TiCo (Pm-3m) by DFT-r2SCAN (remark: not the ground state) -> electronic DOS in a window of about ±0.2 eV centered on the Fermi energy 0.605 states/eV per atom, mean Fermi velocity ⟨vF⟩ 4.168 10⁵ m/s, spin polarisation in the vicinity of the Fermi level 64.72 %, largest local spin magnetic moment μ_spin 1.364 Bohr magnetons
Ru4CuGa5 (P4/mmm) by SG4 -> electronic DOS in a window of about ±0.2 eV centered on the Fermi energy 0.627 states/eV per atom
La4SnPbO10 (P2/m), +4.5% uniaxial strain along [010] by DFT-HSE06 -> effective mass of electrons 0.44 m₀
HfFe6Ge4Si2 (P6/mmm) by DFT-HSE06 (remark: doubtful: this method may have relaxed the cell to another structure than the given one) -> cell volume per atom 14.1 Å3/atom
Cd5ZnSSe5 (P3m1), -1% biaxial strain in the (0001) plane by PBE0-1/3 -> computed minimum vertical band gap 2.772 eV
alpha-nickel monosulfide (P6_3/mmc), -1.5% biaxial strain in the (0001) plane by DFT (LDA) -> electronic DOS in a window of about ±0.2 eV centered on the Fermi energy 0.592 states/eV per atom, mean Fermi velocity ⟨vF⟩ 3.759 10⁵ m/s, strain energy Es 4.740 meV per atom, average in-plane stress (σxx + σyy)/2 (tensile > 0) -4.155 GPa
Ti2W7 (P-3m1), on the lattice of Hf2W7 by SCAN -> electronic DOS in a window of about ±0.2 eV centered on the Fermi energy 0.765 states/eV per atom
Ta2Nb2VN5 (P-6m2) by WC (remark: doubtful: it includes the strain energy of another functional's geometry) -> formation energy per atom -1.52 eV atom⁻¹
wurtzstannite Cu2MnGeSe4 by DFT (LDA) -> computed band gap 0.00 eV [expt.: band gap = 1.48 eV]
CoPdB2 (Pmc2_1) by DFT-PBEsol -> cell volume per atom 8.9 Å3/atom
W2PtCo2Si4 (P3m1) by optB86b-vdW (remark: doubtful: it includes the strain energy of another functional's geometry) -> formation energy per atom -0.11 eV atom⁻¹
CaFeCl5 (C2/c) by DFT-r2SCAN (remark: not the ground state) -> net magnetic moment μ 0.71 μ_B/atom
Pd3SeS5 (R3) by rev-vdW-DF2 -> cell volume per atom 17.6 Å3/atom
ZnAc2O4 (I4/mmm) by DFT-PBEsol -> hole conductivity effective mass (directional harmonic mean) 0.681 m₀
MnFe3Ni8 (Fmmm) by PBEsol+DMFT -> maximum dynamically screened moment of a d shell in the paramagnetic state 3.144 Bohr magnetons, maximum instantaneous local moment of a d shell 3.402 Bohr magnetons
IrSi2 (Fm-3m), on the lattice of CoSi2 by DFT-PBEsol -> electronic DOS in a window of about ±0.2 eV centered on the Fermi energy 0.242 states/eV per atom, mean Fermi velocity ⟨vF⟩ 10.76 10⁵ m/s
AgCo4MnSe8 (F-43m) by PET-OMat-S (machine-learned potential) (remark: without LO-TO splitting) -> highest optical phonon frequency at Γ 271 cm-1
RhCu (Pm-3m) by DFT-PBEsol (remark: without LO-TO splitting) -> highest optical phonon frequency at Γ 248 cm-1
Ba2MgMoO6 (Fm-3m) by DFT-PBEsol -> median energy of optical transitions 7.663 eV
HfPd9Ga2 (P4/mmm) by HISS -> cell volume per atom 15.0 Å3/atom
zinc dichloride (ZnCl2), 2D sheet by DFT-r2SCAN (remark: without LO-TO splitting) -> highest optical phonon frequency at Γ 279 cm-1
alpha-silver gallium oxide, -0.8% uniaxial strain along [0001] by DFT-r2SCAN -> cell volume per atom 12.0 Å3/atom [expt.: unstrained AgGaO2 (Pna21): volume = 13.59 Å³/atom (293 K, diffraction)]
CaNbVO6 (Cm) by DFT-HSE06 -> onset of the high-absorption region (α ≥ 10/μm) 4.195 eV, power reflection coefficient at 589 nm 13.72 %, refractive index at 589 nm 2.176, imaginary refractive index (589 nm) 0.000, refractive index at 193 nm 2.621, imaginary refractive index (193 nm) 0.779
Ti8Cd (I4/mmm) by PET-MAD-S 1.6 (machine-learned potential) -> formation energy per atom 0.00 eV atom⁻¹